First-principles data

Crystal, Symmetry, Case, experiment, Theory, Remark, Result
LiTaIrAl, F-43m, -, -, DFT-HSE06, -, computed direct band gap 2.077 eV; harmonic mean of the directional hole effective masses 0.306 m₀
ScInS2, P-3m1, -, -, DFT-HSE06, doubtful, computed direct band gap 2.024 eV
CdZn3GeO6, R3m, on the lattice of CdZn3SnO6, -, DFT-HSE06, -, computed direct band gap 1.208 eV
Na2ZrSeO6, R-3, +1% (0001) biaxial strain, -, DFT-PBEsol, -, computed direct band gap 1.772 eV
Sr2NbN3, C2/c, -1% (001) biaxial strain, -, DFT-PBEsol, -, computed direct band gap 2.318 eV
ZnSe, R3m, -, "ZnSe (F-43m): band gap = 2.67 eV (300 K, direct)", M05, -, computed direct band gap 3.342 eV
AuNaS, Cmcm, in the AuCuS lattice, -, DFT-HSE06, -, computed direct band gap 3.095 eV
Lu2SSe2, Immm, [001] axis strained uniaxially by -1%, -, DFT-HSE06, -, computed direct band gap 2.316 eV
C22H14, P-1, -, "optical gap = 1.78 eV (10 K, reflectance and transmission)", r²SCAN+D3(BJ), doubtful: the cell isn't fully relaxed, computed direct band gap 0.636 eV
AuNCO, Pm, -, -, DFT-HSE06, -, computed direct band gap 1.420 eV; median energy of optical excitations 4.631 eV
Cu2GeSe3, Cc, -, "band gap = 0.81 eV (300 K, optical absorption edge)", DFT-HSE06, -, computed direct band gap 0.433 eV
MgCd5Te6, P3m1, in the MgZn5Te6 lattice, -, MN15, -, computed direct band gap 3.206 eV